First-principles data

formula & symmetry & functional & average volume per atom [Å³/atom] & experimental value \\
\hline
Au$_2$SiS$_3$ & P-1, #2 & r2SCAN+rVV10 & 23.2 & - \\
WMoTeSe3 & Pm & HSE06 & 24.1 & - \\
Nb$_3$Ag$_2$O$_7$F$_3$ & Cc, #9 & r2SCAN+rVV10 & 13.6 & - \\
AlZn$_2$CuTe$_4$ & I-42m, #121 & r2SCAN+rVV10 & 27.6 & - \\
SnNb2SeS4 & P-1 & r2SCAN+rVV10 & 21.7 & - \\
Sn$_2$AsTe & R3m, #160 & r2SCAN+rVV10 & 30.3 & - \\
TiTmO$_3$Cl & C2/m, #12 & r2SCAN & 14.4 & - \\
Zr$_{15}$HgBi$_{16}$O$_{56}$ & P1, #1 & r2SCAN & 14.9 & - \\
TaDyCa$_2$O$_6$ & Pc, #7 & r2SCAN & 13.0 & - \\
Sn2GeSi & I-42d & r2SCAN & 27.9 & - \\
In$_2$NaO$_4$ & Fd-3m, #227 & r2SCAN & 14.1 & - \\
SrBa$_4$O$_5$ & I4/m, #87 & r2SCAN & 20.5 & - \\
Hg$_{18}$GeS$_{20}$ & P-42m, #111 & r2SCAN+rVV10 & 25.4 & - \\
Cd$_3$Y$_4$F$_{18}$ & I-43m, #217 & r2SCAN & 12.2 & - \\
InTi$_2$N MAX phase & - & r2SCAN & 14.3 & - \\
MgB$_2$C$_2$ & P-31m, #162 & PBEsol & 9.4 & - \\
Pt$_2$CoB$_2$ & R-3m, #166 & r2SCAN & 11.4 & - \\
Nb$_2$SnTlS$_4$ & P-3m1, #164 & r2SCAN+rVV10 & 21.5 & - \\
Y4NiS3 & P2/c & r2SCAN & 21.6 & - \\
Au4Zn & C2/m & r2SCAN & 16.9 & - \\
Ta$_2$Si$_3$N$_6$ & R-3m, #166 & r2SCAN & 10.2 & - \\
Co$_3$Fe$_4$Sc & P4/mmm, #123 & r2SCAN & 12.7 & - \\
ZnHgTlLiS$_4$ & I-4, #82 & r2SCAN & 23.1 & - \\
Na3LiZr2O6 & C2/m & r2SCAN & 11.9 & - \\
ScGeSe3 & R-3 & r2SCAN+rVV10 & 24.8 & - \\
Ir$_4$Co & I4/m, #87 & r2SCAN & 13.7 & - \\
Al$_2$Ru$_3$Ti & P-3m1, #164 & r2SCAN & 13.6 & - \\
Zr$_8$In$_5$N$_{11}$ & P-3m1, #164 & r2SCAN & 15.4 & - \\
Pb$_4$Ca$_3$S$_7$ & C2/m, #12 & r2SCAN+rVV10 & 24.9 & - \\
Co$_2$CaSi$_2$ & I4/mmm, #139 & r2SCAN & 14.7 & - \\
gahnite (zinc aluminate) & - & r2SCAN & 9.4 & volume 9.46 Å³/atom (diffraction) \\
Ag15PbZnGa8Al7Se32 & P-4 & HSEsol & 24.4 & - \\